Computed values

Crystal & Space group & System & experiment & Method & Remark & Result \\
\hline
monoclinic ordered Cd$_{0.5}$Zn$_{0.5}$Sb & P2$_1$/c, no. 14 & - & - & r²SCAN & - & density 6.52 g/cm³; energy above competing phases 11 meV/atom; cohesive energy 1.99 eV/atom \\
rhombohedral silver scandium sulfide (AgScS$_2$) & R-3m, no. 166 & - & - & r²SCAN & - & bulk modulus 78 GPa \\
orthorhombic Mg$_2$NbO$_2$F$_3$ & Pnma, no. 62 & - & - & HSE06 & - & calculated least direct gap 0.76 eV \\
rhombohedral BiNF & R3m, no. 160 & - & - & r2SCAN+rVV10 & - & bulk modulus 114 GPa \\
orthorhombic potassium copper oxide (KCuO$_2$) & Cmcm, no. 63 & temperature: 300, mass of: K, mass: 14.0 & - & Boltzmann equation in r2SCAN+U, with K's mass set to 14 & - & share of the lattice thermal conductivity that is tunnelling between modes at 300 K by the Boltzmann equation in r2SCAN+U, with one element's mass changed 3.69 %; share of the heat-carrying phonons' scattering that is by four-phonon collisions at 300 K by the Boltzmann equation in r2SCAN+U, with one element's mass changed 16.1 %; free path beyond which half of the heat is carried at 300 K by the Boltzmann equation in r2SCAN+U, with one element's mass changed 14.6 nm; lattice thermal conductivity along a at 300 K by the Boltzmann equation in r2SCAN+U, with one element's mass changed 2.46 W/(m K); lattice thermal conductivity along b at 300 K by the Boltzmann equation in r2SCAN+U, with one element's mass changed 3.84 W/(m K); lattice thermal conductivity along c at 300 K by the Boltzmann equation in r2SCAN+U, with one element's mass changed 16.47 W/(m K) \\
rhombohedral cobalt nickel hydride (CoNi$_3$H$_6$) & R3, no. 146 & non-spin-polarized & - & r²SCAN & - & volume 6.0 Å³/atom \\
monoclinic SiP & Pm, no. 6 & - & SiP (Cmc21): formation enthalpy -61.9 kJ/mol (298 K) & r²SCAN & - & formation energy -0.12 eV/atom \\
MgCdGeO4 & P4122 & carriers: electrons & - & HSE06 & - & electron mass in HSE06, in the lightest direction 0.30 mₑ; electron mass in HSE06, in the heaviest direction 0.31 mₑ; density-of-states mass of the electrons in HSE06 0.30 mₑ; assured density-of-states mass of the electrons in HSE06 0.30 mₑ; complexity factor of the electrons in HSE06 1; assured complexity factor of the electrons in HSE06 1 \\
cubic titanium nickel boride (Ti$_3$Ni$_{20}$B$_6$) & Fm-3m, no. 225 & - & - & r²SCAN & - & formation energy -0.43 eV/atom \\
orthorhombic SeO$_2$ & Pbca, no. 61 & - & SeO2 (P42/mbc): volume 14.65 Å³/atom (173 K, diffraction), formation enthalpy -230 kJ/mol, or -0.795 eV/atom (298 K) & a learned potential, on a structure that the potential relaxed and DFT didn't & - & volume by a learned potential, on a structure that it relaxed and DFT didn't 14.06 Å³ per atom; formation energy by a learned potential, on a structure that it relaxed and DFT didn't -0.745 eV per atom; energy above rivals by a learned potential, on a structure that it relaxed and DFT didn't 52 meV per atom \\
tetragonal zirconium silicide (Zr$_4$Si$_7$) & P-4m2, no. 115 & (115)-oriented surface & - & r²SCAN & - & work function 4.24 eV \\
monoclinic GaBO$_3$ & P2$_1$, no. 4 & - & - & HSEsol & - & calculated least direct gap 6.28 eV; density 4.23 g/cm³; energy above competing phases 66 meV/atom \\
orthorhombic zinc indium gallium oxide (ZnInGaO$_4$) & Imma, no. 74 & - & - & HSE06 & - & volume 11.5 Å³/atom \\
orthorhombic Zr$_2$Se$_2$S & Fddd, no. 70 & - & - & r²SCAN & - & magnetic moment 0.00 μB/atom \\
tetragonal ordered Ga$_{0.75}$Al$_{0.25}$P & I-42m, no. 121 & - & - & HSE06 & - & lattice thermal conductivity along a at 300 K by the Boltzmann equation in HSE06 57.99 W/(m K); lattice thermal conductivity along b at 300 K by the Boltzmann equation in HSE06 57.99 W/(m K); lattice thermal conductivity along c at 300 K by the Boltzmann equation in HSE06 58.77 W/(m K); free path beyond which half of the heat is carried at 300 K by the Boltzmann equation in HSE06 826.9 nm; mean lattice thermal conductivity with one isotope of each element at 300 K by the Boltzmann equation in HSE06 59.93 W/(m K); share of the heat-carrying phonons' scattering that is by four-phonon collisions at 300 K by the Boltzmann equation in HSE06 7.5 % \\
monoclinic gallium vanadium oxide (GaVO$_4$) & C2/m, no. 12 & - & - & r2SCAN+U & - & volume 11.7 Å³/atom \\
ThGeO4 & I41/amd & - & volume 14.24 Å³/atom (diffraction) & HSE06 & - & volume 14.3 Å³/atom \\
tetragonal Ca-In-Pb compound CaIn$_4$Pb$_5$ & P4/mmm, no. 123 & - & - & r²SCAN & - & volume 28.5 Å³/atom \\
rhombohedral Ca$_6$La$_6$ScGa$_{12}$Hf$_6$SbO$_{48}$ (10-11) surface & R-3, no. 148 & - & - & r²SCAN & perhaps lowered by a distortion & surface energy 1.38 J/m2 \\
tetragonal Ba-Pd-Al compound BaPd$_2$Al$_2$ & I4/mmm, no. 139 & - & - & r²SCAN & - & bulk modulus 43 GPa \\
monoclinic zinc beryllium sulfide (ZnBeS$_2$) & Cm, no. 8 & - & - & HSE06 & - & formation energy -1.05 eV/atom \\
hexagonal strontium nickel hydride (SrNiH$_3$) & P6$_3$/mmc, no. 194 & - & - & r²SCAN & - & width of the clear window above the lowest plasmon 0.27 eV; width of the hyperbolic range of photon energy 0.00 eV; chroma C* 14; lightness L* 50; redness a* -2; yellowness b* -14 \\
rhombohedral rhodium iridium sulfide (RhIrS$_3$) & R-3, no. 148 & temperature: 300, grain: 20 & - & Boltzmann equation in r2SCAN+rVV10 & - & mean lattice thermal conductivity at 300 K by the Boltzmann equation in r2SCAN 24.45 W/(m K); lattice thermal conductivity in its worst direction at 300 K by the Boltzmann equation in r2SCAN 24.35 W/(m K); ratio of the best direction's lattice thermal conductivity to the worst's at 300 K by the Boltzmann equation in r2SCAN 1.01; mean width of the phonons, as a share of their frequency, at 300 K by the Boltzmann equation in r2SCAN 0.34 %; share of the lattice thermal conductivity that is tunnelling between modes at 300 K by the Boltzmann equation in r2SCAN 0.34 %; mean lattice thermal conductivity in grains of 20 nm at 300 K by the Boltzmann equation in r2SCAN 4.32 W/(m K) \\
α-CsSb & P212121 & - & - & r²SCAN & - & formation energy -0.62 eV/atom \\
monoclinic ordered Sn$_{0.5}$Ge$_{0.5}$O$_2$ & P2/c, no. 13 & temperature: 300, bands: hse06, carriers: electrons, doping: 19 & - & strained cells' levels (r2SCAN, without spin-orbit coupling) & - & electrons' deformation potential 11.7 eV \\
B22P4S3 & R-3m & - & - & r²SCAN & - & magnetic moment 0.00 μB/atom \\
monoclinic TeS$_4$O$_{14}$ & P2$_1$/c, no. 14 & - & - & r2SCAN+rVV10 & - & volume 13.1 Å³/atom \\
Ni3Ga2Al & P-6m2 & spin-orbit: if heavy & - & phonons alone in r2SCAN, at 300 K & - & phonon-limited resistivity at 300 K in r2SCAN, with any correction for spin-orbit coupling 6.75 μΩ cm; mean free path of electrons at 300 K in r2SCAN, with any correction for spin-orbit coupling 17.4 nm \\
trigonal potassium gallium tin phosphide (KGa$_5$SnP$_6$) & P3m1, no. 156 & (11-21)-oriented surface & - & r²SCAN & may be polar & surface energy 0.85 J/m2 \\
La2MgO4 & Cmce & (111) surface & - & r²SCAN & - & surface energy 1.05 J/m2 \\
monoclinic potassium sodium copper sulfide (KNaCu$_6$S$_4$) & Cm, no. 8 & (001)-oriented surface & - & r2SCAN+rVV10 & may be polar & surface energy 0.57 J/m2 \\
orthorhombic vanadium manganese cobalt germanide (VMn$_2$Co$_3$Ge$_3$) & Pnma, no. 62 & (010)-oriented surface & - & r²SCAN & - & work function 4.68 eV \\